At the EAM (force field) level, iron monoaluminide (Pm-3m, cubic) (ε_[001] = +1%, uniaxial) shows an average volume per atom of 13.5 Å^3/atom. Experiment gives unstrained FeAl (Pm-3m) a volume of 12.32 Å³/atom (diffraction).
According to GGA-PBE, ordered Cd<sub>0.5</sub>Zn<sub>0.5</sub>Te (P-4m2, tetragonal) (ε_[001] = -1.6%, uniaxial) has an average volume per atom of 32.6 Å^3/atom.
At the PET-MAD-S 1.6 (machine-learned potential) level, Hg2BiCl (R3m) shows an average volume per atom of 34.9 Å^3/atom.
At the GFN1-xTB (tight binding) level, NiCo<sub>2</sub>Si<sub>6</sub> (Immm, orthorhombic) (ε_[001] = +0.5%, uniaxial) shows an average volume per atom of 14.0 Å^3/atom.
According to MACE-MPA-0 (machine-learned potential), hcp platinum (P6<sub>3</sub>/mmc, hexagonal) (+3% (0001) biaxial strain) has an average volume per atom of 16.3 Å^3/atom. Experiment gives unstrained Pt (Fm-3m) a volume of 15.09 Å³/atom (diffraction).
At the PBE+D3(BJ) level, InTlS<sub>3</sub> (R3m, rhombohedral) (+1% (0001) biaxial strain) shows an average volume per atom of 22.7 Å^3/atom.
According to SCAN, 2H-indium monoarsenide has an average volume per atom of 28.3 Å^3/atom. In the lab, InAs (F-43m) shows a volume of 27.79 Å³/atom (diffraction).
According to PET-OMAD-S (machine-learned potential), trimagnesium diantimonide (Pn-3m, cubic) has an average volume per atom of 28.7 Å^3/atom. Experimentally, Mg3Sb2 (P-3m1) has a volume of 26.18 Å³/atom (diffraction).